Computed values

Crystal & Symmetry & Theory & Bulk modulus [GPa] & experiment \\
\hline
gamma′-Ni3Al & Pm-3m & B3LYP & 168 & bulk modulus 170 GPa \\
elpasolite cesium silver bismuth chloride & - & LDA & 38 & - \\
wurtzite InN & P63mc & r2SCAN & 140 & bulk modulus 139 GPa (wurtzite, X-ray) \\
titanium aluminum carbide 312 MAX phase & - & r2SCAN+rVV10 & 171 & bulk modulus 156 GPa (MAX phase) \\
antifluorite Na2S & Fm-3m & B3LYP & 29 & bulk modulus 49.4 GPa (antifluorite, isothermal, literature value used as model input) \\
bcc tantalum metal & - & vdW-DF-cx & 209 & bulk modulus 196 GPa (298 K) \\
cubanite (CuFe2S3) & - & PET-OMat, Reuss's bound at 300 K, on a structure that the potential relaxed and DFT didn't & 58 & bulk modulus 55 GPa (orthorhombic cubanite, single crystal, 300 K, single-crystal XRD compression) \\
spherocobaltite (cobalt(II) carbonate) & - & rev-vdW-DF2, Reuss's bound, as under hydrostatic pressure & 123 & bulk modulus 125 GPa \\
CsCl-type ruthenium aluminide & - & rev-vdW-DF2 & 212 & bulk modulus 208 GPa (polycrystal, experimental column of Table 8) \\
skutterudite LaRu4P12 & - & PBEsol & 179 & bulk modulus 172 GPa (filled skutterudite) \\
zircon-type ZrSiO4 & - & r2SCAN+D3 & 230 & bulk modulus 233.3 GPa (zircon, 293 K, resonant ultrasound spectroscopy) \\
karrooite (magnesium dititanate) & Cmcm & vdW-DF3-opt2 & 169 & bulk modulus 158 GPa (karrooite (pseudobrookite type), disordered cations, K' fixed at 4, high-pressure X-ray diffraction) \\
orthorhombic osmium diboride & Pmmn & revPBE & 304 & bulk modulus 343 GPa (equation of state) \\
gadolinium orthoferrite (GdFeO3) & - & rev-vdW-DF2 & 174 & bulk modulus 182.9 GPa (orthorhombic perovskite, single crystal, high-pressure single-crystal X-ray diffraction) \\
α-beryllium hydride & - & vdW-DF-cx, Reuss's bound, as under hydrostatic pressure & 25 & - \\
alpha-CsCl & Pm-3m & vdW-DF3-opt2 & 20 & bulk modulus 17.1 GPa (isothermal, static compression) \\